## ordered Hf0.5Zr0.5O2 (I-4m2, no. 119), Hf_{Zr}[0], supercell size: 30 atoms
r²SCAN results
computed maximum gap around the Fermi energy: 4.705 eV
computed E_LUMO − E_HOMO: 4.705 eV

## K2HgO2 (potassium mercury oxide) (I4/mmm, no. 139), Al_{Hg}, substituted fraction x = 1/5
GGA-PBEsol results
computed maximum gap around the Fermi energy: 0.972 eV
computed E_LUMO − E_HOMO: 0.488 eV

## K2AgAs (potassium silver arsenide) (Cmcm, no. 63), Sn_{As}, 25% Sn doping
GGA-PBEsol results
computed maximum gap around the Fermi energy: 0.560 eV
computed E_LUMO − E_HOMO: 0.140 eV

## wurtzite InP (P63mc), neutral P-on-In antisite, 36-atom cell
TASK results
computed maximum gap around the Fermi energy: 0.643 eV
computed E_LUMO − E_HOMO: 0.496 eV
measured: InP (P63mc): band gap 1.42 eV (nanostructure, 300 K, photoluminescence)

## stishovite (SiO2) (P4_2/mnm, no. 136)
HSE03 results
computed maximum gap around the Fermi energy: 7.161 eV
computed E_LUMO − E_HOMO: 7.161 eV
measured: optical gap 8.75 eV (single crystal, 290 K, optical absorption threshold)

## Bi2InSbTe6, sheet
HSE06@PBE results
computed maximum gap around the Fermi energy: 0.949 eV
computed E_LUMO − E_HOMO: 0.949 eV

## GaAl5N6 (gallium aluminum nitride) (Cm, no. 8), Vac_{Al}[0] (site 4 of 5), supercell size: 36 atoms
PBE0@PBE results
computed maximum gap around the Fermi energy: 2.578 eV
computed E_LUMO − E_HOMO: 1.286 eV
M_tot per cell: 3 Bohr magnetons
maximum atom-resolved spin moment: 0.221 Bohr magnetons

## SiC (Amm2), Li substituting for Si (next to 4 C), under +3% of biaxial strain in the (001) plane (on the ordered crystal's own axes), 1 in 16
GGA-PBEsol results
computed maximum gap around the Fermi energy: 0.613 eV
computed E_LUMO − E_HOMO: 0.000 eV
measured: undoped SiC (phase not stated): band gap 3.26 eV

## B1 NaBr, Cl_{Br}, substituted fraction x = 1/16
optB88-vdW results
computed maximum gap around the Fermi energy: 4.356 eV
computed E_LUMO − E_HOMO: 4.356 eV
measured: undoped NaBr (rock-salt, Fm-3m): band gap 7.5 eV (approximate)

## Tl3VSe4 (thallium vanadium selenide) (I-43m, no. 217)
PBE0 results
computed maximum gap around the Fermi energy: 2.939 eV
computed E_LUMO − E_HOMO: 2.939 eV

## anti-PbCl2-type Rb2S, H_{i}[0], supercell size: 24 atoms
GGA-PBE results
computed maximum gap around the Fermi energy: 1.973 eV
computed E_LUMO − E_HOMO: 0.000 eV

## PbSiC2 (R3m, no. 160), -1% biaxial strain in the (0001) plane, indexed on the ordered cell
r²SCAN results
computed maximum gap around the Fermi energy: 0.664 eV
computed E_LUMO − E_HOMO: 0.664 eV

## Al7PAs6 (R3m, no. 160), P_{As}[0] (site 3 of 6), supercell size: 56 atoms
LDA results
computed maximum gap around the Fermi energy: 1.365 eV
computed E_LUMO − E_HOMO: 1.365 eV

## HfZrSi2O8 (Cm, no. 8)
GGA-PBEsol results
computed maximum gap around the Fermi energy: 4.226 eV
computed E_LUMO − E_HOMO: 4.226 eV

## ordered Hf0.5Zr0.5S2 (C2/m, no. 12)
LDA results
computed maximum gap around the Fermi energy: 0.725 eV
computed E_LUMO − E_HOMO: 0.725 eV

## Mo3S4SeTe (Cm, no. 8), Br_{S} (site 1 of 4), substituted fraction x = 1/20
r2SCAN+rVV10 results
computed maximum gap around the Fermi energy: 0.884 eV
computed E_LUMO − E_HOMO: 0.000 eV